1. CdI2-type TiTe₂, at a pressure of 2 GPa: PBE+D3(BJ) volume 24.1 Å³/atom; vs lab value: TiTe2 (P-3m1) at ambient pressure: volume 26.76 Å³/atom (diffraction)
2. HP3-SiS₂: PET-MAD-S 1.6 (machine-learned potential) volume 22.4 Å³/atom; vs lab value: volume 21.34 Å³/atom (diffraction)
3. Nb-W-Mo compound NbWMo₂ (P2/m, #10), ε_biax = +2% in the (001) plane: revTPSS volume 16.4 Å³/atom
4. CdCl2-type NiCl₂: PBE+D3(BJ) volume 19.5 Å³/atom; vs lab value: volume 20.31 Å³/atom (diffraction)
5. HfTiWN3 (P3m1): PET-OMAD-S (machine-learned potential) volume 10.2 Å³/atom
6. Cu3S2Se (P-6m2), -1.5% biaxial strain in the (0001) plane: SevenNet-l3i5 (machine-learned potential) volume 17.7 Å³/atom
7. CuSn3O4 (P4mm), +1.5% biaxial strain in the (100) plane: LDA volume 15.7 Å³/atom
8. Lu2ScInN4 (I-4m2): RPBE volume 13.4 Å³/atom
9. AlBN2 (Amm2): vdW-DF-C09 (remark: doubtful: it relaxed to a cell whose proportions differ from the given one's by over 8%) volume 10.0 Å³/atom
10. bismuth iron oxide BiFeO₃ (R3c, #161), spin-unpolarized: PBEsol volume 10.9 Å³/atom; vs lab value: BiFeO3 (R3c): volume 12.40 Å³/atom (10 K, diffraction)
11. SnPbCd₂Zn₄Te₈ (Pm, #6), ε_biax = -2.4% in the (010) plane: PBE volume 32.9 Å³/atom
12. GeSi₂O₆ (C2, #5): PET-OMAD-S (machine-learned potential) volume 13.1 Å³/atom